First-principles data

| Formula | Space group | Case | Functional | Calculated E_gap [eV] | measured |
|---|---|---|---|---|---|
| AlGaF6 | R-3 | - | GW (G0W0@PBEsol) | 10.2 | - |
| CdSn₂Cl₆ | P-31m, no. 162 | - | HSE06@PBE | 2.4 | - |
| YScB₄ | Pmmm, no. 47 | - | rSCAN | 0.0 | - |
| ZrSeS2 | Pm | sheet, 2 layers | LDA | 0.6 | - |
| Cs₆YSc₂As₃Se₃ | P-62m, no. 189 | - | PBEsol | 0.0 | - |
| zirconium mononitride | P6₃/mmc, no. 194 | (10-10) slab, 8.3-Å-thick slab | WC | 0.0 | bulk ZrN (phase not stated): band gap = 0 eV (metallic, no gap) |
| InGaSe₂ | P-3m1, no. 164 | two-dimensional crystal, 3 ML | LDA | 0.7 | - |
| HInO₂ | Pmn2₁, no. 31 | (100) slab, 8.1-Å-thick slab | revPBE+D3(BJ) | 1.8 | HInO2 (Pmn21): optical gap = 3.7 eV (at an unstated temperature, by diffuse reflectance, on a powder) |